First-principles data

* trinickel silicide (Pm$\bar{3}$m), -1% biaxial strain in the (110) plane: DFT (PBEsol) density of states within about 0.2 eV of the Fermi energy 0.543 states/eV per atom, Fermi-surface average of v$_F$ 1.521 10⁵ m/s, strain energy E$_s$ 2.995 meV/atom, mean in-plane stress σ$_∥$ (positive = tensile) -4.695 GPa
* Pd3Fe (P63/mmc): PBEsol+SOC density of states within about 0.2 eV of the Fermi energy 0.684 states/eV per atom, highest spin magnetic moment among all atomic sites 3.244 μ_B, maximum absolute local orbital moment 0.066 μ_B; vs observed: Pd3Fe (ordered AuCu3 type, Pm-3m): ordered moment 2.73 μB (for Fe)
* In$_3$PBi$_2$ (P4/mmm): OFR2 density of states within about 0.2 eV of the Fermi energy 0.530 states/eV per atom
* Cu$_3$FeHf$_4$ (Pmmm): r²SCAN-L density of states within about 0.2 eV of the Fermi energy 0.960 states/eV per atom
* Ru$_3$Cr (Pm$\bar{3}$m): MS-PBEl density of states within about 0.2 eV of the Fermi energy 0.978 states/eV per atom, Fermi-surface average of v$_F$ 4.586 10⁵ m/s
* Cu$_2$UGe$_2$ (P4/nmm): HSE12s density of states within about 0.2 eV of the Fermi energy 0.198 states/eV per atom, spin polarisation near the Fermi level 29.95 %, highest spin magnetic moment among all atomic sites 2.045 μ_B; vs observed: Cu2UGe2 (ThCr2Si2 type, I4/mmm): ordered moment 1.6 μB (for U)
* AgCuAl4 (C2/m): r²SCAN+SOC density of states within about 0.2 eV of the Fermi energy 0.332 states/eV per atom
* FePt3Pd3 (Cm): DFT (r2SCAN) density of states within about 0.2 eV of the Fermi energy 0.935 states/eV per atom, spin polarisation near the Fermi level -27.40 %, highest spin magnetic moment among all atomic sites 3.449 μ_B
* AgSc$_2$CSn (P4/mmm): DFT (PBEsol) density of states within about 0.2 eV of the Fermi energy 0.403 states/eV per atom
* NiSi (Pmmn), +1.8% shear strain between [010] and [100]: DFT (LDA) density of states within about 0.2 eV of the Fermi energy 0.270 states/eV per atom, Fermi-surface average of v$_F$ 5.945 10⁵ m/s, strain energy E$_s$ 1.671 meV/atom, τ$_{shear}$ 2.719 GPa
* Al$_3$GaN$_3$Sb (P3m1): rev-vdW-DF2 density of states within about 0.2 eV of the Fermi energy 0.153 states/eV per atom
* AlCo$_5$ (P$\bar{6}$2m): DFT (r2SCAN) density of states within about 0.2 eV of the Fermi energy 0.679 states/eV per atom, spin polarisation near the Fermi level -58.00 %, highest spin magnetic moment among all atomic sites 1.808 μ_B
* Nb$_5$C$_4$N (R$\bar{3}$m), at 5 GPa: SG4 density of states within about 0.2 eV of the Fermi energy 0.366 states/eV per atom
* In$_3$PAs$_2$ (P$\bar{3}$m1): r²SCAN+D3(BJ) (remark: doubtful) density of states within about 0.2 eV of the Fermi energy 0.462 states/eV per atom
* GaIn$_4$Sb$_5$ (R$\bar{3}$m): r²SCAN+rVV10+SOC density of states within about 0.2 eV of the Fermi energy 0.553 states/eV per atom
* MnK$_2$FCl$_4$ (P4/mmm): OFR2 density of states within about 0.2 eV of the Fermi energy 0.284 states/eV per atom, spin polarisation near the Fermi level 100 %, highest spin magnetic moment among all atomic sites 3.777 μ_B